We ran HSE on Sc<sub>4</sub>SbTeS<sub>3</sub> in Cm and found that its calculated band gap is 0.0 eV. When the AlHf<sub>6</sub>As<sub>2</sub>(10-10) surface in P-62m (film 18.8 angstroms in thickness) is calculated with GGA-PBEsol, the calculated band gap is 0.0 eV. When the Cu<sub>2</sub>Ta(11-20) surface in P6/mmm (film 8.4 angstroms in thickness) is calculated with rev-vdW-DF2, the calculated band gap is 0.0 eV. When the Zn<sub>3</sub>MgTe<sub>4</sub>(11-20) surface in P3m1 (film 8.7 angstroms in thickness) is calculated with r2SCAN+rVV10, the calculated band gap is 2.6 eV. In experiments on bulk Zn3MgTe4 (alloy, F-43m), the band gap is 2.4 eV (UV-vis-NIR transmittance).